Simulation summary

We ran SevenNet-0 (machine-learned potential) on trigonal RbNaRuF$_{6}$ (P312) and found that its shear modulus (Hill average) is 8.24 GPa, its Young's modulus (Hill average) is 21.99 GPa, its elastic constant C11 is 35.30 GPa, its elastic constant C12 is 19.57 GPa, its elastic constant C13 is 16.81 GPa and its elastic constant C33 is 26.18 GPa.
We ran LDA (VWN) on monoclinic C$_{6}$H$_{3}$Cl$_{3}$ (C2/c) (pressure: 4 GPa) and found that its hole mass (harmonic mean over directions) is 1.398 m_e.
When Mg4TeSeS10 (P-1) (at 2 GPa) is calculated with HSE06, the computed band gap is 0.00 eV.
When hexagonal BiTiO$_{3}$ (P6$_{3}$/mmc) is calculated with SevenNet-0 (machine-learned potential), the bulk modulus is 145 GPa.
We ran CHGNet 0.3.0 (machine-learned potential) on tetragonal RuS$_{2}$ (P4$_{2}$/mnm) and found that its volume is 17.4 Å³/atom. Measurements on RuS2 (Pa-3) find a volume of 14.72 Å³/atom (diffraction).
We ran r2SCAN+rVV10 on orthorhombic CuSi (Immm) and found that its density of states within about 0.2 eV of the Fermi level is 0.241 states/eV per atom and its mean Fermi velocity is 8.627 10⁵ m/s.
We ran MACE-MPA-0 (machine-learned potential) on monoclinic BaTi$_{2}$AlO$_{6}$ (Cm) (+1% [001] uniaxial strain) and found that its volume is 11.4 Å³/atom.
We ran r2SCAN on tetragonal Rb$_{2}$HgSnSe$_{4}$ (I$\bar{4}$2m) and found that its hole mass (harmonic mean over directions) is 0.772 m_e, its shear modulus (Hill average) is 11.78 GPa, its Young's modulus (Hill average) is 29.82 GPa, its elastic constant C11 is 36.66 GPa and its elastic constant C12 is 11.18 GPa.
When monoclinic K$_{2}$Ti$_{4}$O$_{9}$ (C2/m) is calculated with HSE06, the computed band gap is 4.92 eV. Experimentally, K2Ti4O9 (C2/m) has a band gap of 3.54 eV (optical absorption edge).
We ran PBEsol on trigonal SrCaAu$_{2}$Ga$_{2}$ (P$\bar{3}$m1) (-2% [0001] uniaxial strain) and found that its energy relative to the unstrained cell is 1.174 meV/atom and its uniaxial stress, positive in tension is -0.992 GPa.
When Nb5CN4 (R-3m) is calculated with r2SCAN, the lattice constant a is 3.133 Å, the lattice constant c is 38.36 Å, the density is 8.135 g/cm³ and the mean distance to the nearest neighbour is 2.195 Å.
When Li3AgLu4Se8 (P-3m1) is calculated with r2SCANh, the computed smallest direct gap is 2.272 eV and the median energy of the optical transitions is 6.335 eV.
When BaCaSn2O6 (P4/mmm) is calculated with evGW0@r2SCAN, the computed smallest direct gap is 3.491 eV.
We ran PET-OMat-S+D3(BJ) (machine-learned potential) on Au2CuAgIn4Te8 (Amm2) (+2% biaxial strain in the (001) plane) and found that its volume is 32.5 Å³/atom.
When Nb2Co3Al (P4/mmm) is calculated with r2SCAN+rVV10, the density of states within about 0.2 eV of the Fermi level is 0.810 states/eV per atom.
We ran SCAN on HgSc4As4Se (R3m) (remark: doubtful) and found that its electron effective mass is 0.33 m_e.
We ran PBEsol on orthorhombic Ba$_{3}$Ti$_{2}$O$_{7}$ (Imm2) (under biaxial strain of -1% in the (010) plane) and found that its computed smallest direct gap is 1.994 eV.
When hexagonal Fe$_{4}$ZnGaN$_{2}$ (P$\bar{6}$m2) is calculated with r2SCAN+rVV10, the volume is 10.6 Å³/atom.
We ran revTPSS on GeSb2Te4 (R-3m) (+4.5% biaxial strain in the (0001) plane) and found that its density of states within about 0.2 eV of the Fermi level is 0.493 states/eV per atom.
When monoclinic Pd$_{2}$Cu$_{3}$In$_{2}$ (C2/m) is calculated with HSE06 (remark: without LO-TO splitting), the highest zone-center phonon is 193 cm-1.
We ran HSE06 on tetragonal MgPbP$_{2}$ (I$\bar{4}$2d) (+2.4% [001] uniaxial strain) and found that its onset of strong absorption (10 per μm) is 1.965 eV, its reflectance at 589 nm is 37.69 %, its refractive index at 589 nm is 3.995, its extinction coefficient at 589 nm is 0.834, its refractive index at 193 nm is 1.776 and its extinction coefficient at 193 nm is 2.350.
When trigonal ZrPt$_{3}$Se$_{5}$Te$_{3}$ (P3m1) (+2.25% shear deformation between [11$\bar{2}$0] and [1$\bar{1}$00]) is calculated with HSE06, the computed band gap is 0.00 eV.
We ran r2SCAN on monoclinic Cu$_{4}$LiAl (C2/m) (+1% [001] uniaxial strain) and found that its density of states within about 0.2 eV of the Fermi level is 0.281 states/eV per atom, its energy relative to the unstrained cell is 0.371 meV/atom and its uniaxial stress, positive in tension is 0.930 GPa.
We ran LDA on orthorhombic NbV$_{2}$CrN$_{4}$ (Cmmm) and found that its density of states within about 0.2 eV of the Fermi level is 0.929 states/eV per atom, its spin polarisation near the Fermi level is 14.20 % and its largest spin moment on one atom is 1.932 μB.